1. SnZr₃Ba₄O₁₂ (P4/mmm), (001) plane strained biaxially by +2%: PBE0@PBE theoretical band gap 5.02 eV
2. GaIn₃P₃Sb (Pm), ε_[010] = -0.5%, uniaxial: hybrid DFT (HSE06) (remark: doubtful: the step to a band edge, which was taken from another method's bands, may not hold here) theoretical band gap 0.00 eV
3. Ru₂SrPbO₆ (P4mm): DFT (r2SCAN) theoretical band gap 0.00 eV
4. CuNaH₂O₂ (C2): DFT (r2SCAN) theoretical band gap 0.00 eV
5. gamma-GeTe (Pnma), +2% biaxial strain in the (001) plane, other dimensions held: r²SCAN+rVV10 theoretical band gap 0.60 eV [lab value: unstrained GeTe (distorted rock salt, R3m): band gap 0.6 eV]
6. hexagonal PrH₃O₃: DFT (r2SCAN) theoretical band gap 1.09 eV
7. ordered Sn₀.₅Ge₀.₅O₂ (Pnc2), (001) plane strained biaxially by -1.5%: DFT (PBEsol) theoretical band gap 1.55 eV
8. TeSe₅ (C2), C2-ordered, unlike-pair fraction 17%: RPBE+D3 theoretical band gap 0.31 eV
9. ordered InSe₀.₅S₀.₅ (R3m), ε_[0001] = +0.75%, uniaxial: HSE06@PBE theoretical band gap 1.17 eV
10. ordered Ge₀.₅Si₂.₅N₄ (R3̄m): mBJ theoretical band gap 3.81 eV
11. In₂Bi₂SeTe₅, ultrathin sheet: DFT (PBE) theoretical band gap 0.59 eV
12. AlGaIn₂O₆ (Cm): DFT (PBE) theoretical band gap 1.42 eV
13. Al₂GaSb₃ (Imm2): GW (G₀W₀@PBE) theoretical band gap 1.36 eV
14. GaIn₃Se₃S (P3m1), +6.75% shear, axes [11̄00] and [0001]: hybrid DFT (HSE06) theoretical band gap 1.30 eV
15. Al₄Te₂SeS (P3m1), (0001) plane strained biaxially by +1.6%: PBE0@PBE theoretical band gap 2.09 eV
16. SnWS2Se2 (P2/m), at 2 GPa: r²SCAN+rVV10 theoretical band gap 0.00 eV
17. PtSeTe (P3m1), P3m1-ordered, unlike-pair fraction 75%: PBE+D3(BJ) theoretical band gap 0.00 eV
18. SnSi2O6 (C222): DFT (LDA) theoretical band gap 3.02 eV
19. Nb₂O₅ (Pmmn), (010) plane strained biaxially by -1%: DFT (PBEsol) theoretical band gap 2.07 eV [lab value: unstrained Nb2O5 (amorphous): band gap 3.4 eV]
20. MoWN (I4₁md), ε_[110] = -1%, uniaxial: DFT (PBEsol) theoretical band gap 0.00 eV
21. Ta₂LiKSe₆ (R3): PBE0@PBE theoretical band gap 1.33 eV
22. NbTa₂VSe₈ (Pmmm): DFT (PBEsol) theoretical band gap 0.00 eV
23. Al₂BiLaO₆ (Imm2): HSE06@PBE theoretical band gap 4.40 eV
24. CuSn4P3 (P-6m2), at 1 GPa: DFT (LDA) theoretical band gap 0.00 eV